First-principles data

r2SCAN meta-GGA run on nickel palladium thallium hydride (NiPd₁₁Tl₄H₃) [#123] finished: volume = 14.1 Å³/atom
r2SCAN meta-GGA run on AgHg6InSi4O4F24 [C2], no spin finished: volume = 12.2 Å³/atom
r2SCAN meta-GGA run on strontium calcium scandium oxide (SrCaSc₂O₅) [#11] finished: volume = 12.9 Å³/atom
r2SCAN+rVV10 run on ZnAl2SnO6 [Pna21] finished: volume = 10.3 Å³/atom
r2SCAN meta-GGA run on magnesium niobium oxide (Mg₃NbO₅) [#1], no spin finished: volume = 10.4 Å³/atom
r2SCAN meta-GGA run on LuTe2 [C2/m] finished: volume = 32.4 Å³/atom
r2SCAN meta-GGA run on Ta-Fe-Ru compound Ta₃FeRu₄ [#55] finished: volume = 15.0 Å³/atom
r2SCAN meta-GGA run on yttrium molybdenum nitride (Y₂MoN₄) [#139] finished: volume = 13.0 Å³/atom
r2SCAN meta-GGA run on lithium nitride (Li₅N) [#15] finished: volume = 13.6 Å³/atom
r2SCAN+U run on MnSnO3 [R3c] finished: volume = 11.8 Å³/atom; vs measured: MnSnO3 (R-3): volume 12.02 Å³/atom (diffraction)
HSE06+D3 run on Ti8OsCu2Te [P-1] finished: volume = 15.1 Å³/atom
r2SCAN+rVV10 run on AgMg2InTe4 [I-4] finished: volume = 33.4 Å³/atom
r2SCAN meta-GGA run on cesium mercury fluoride (CsHgF₂) [#129] finished: volume = 24.4 Å³/atom
r2SCAN+rVV10 run on molybdenum manganese aluminum arsenide (MoMn₃AlAs₄) [#36] finished: volume = 17.9 Å³/atom
r2SCAN+rVV10 run on NbPTe3Se [P1] finished: volume = 25.6 Å³/atom
r2SCAN+rVV10 run on LaNdMn₂As₂Te₂ [#11] finished: volume = 26.9 Å³/atom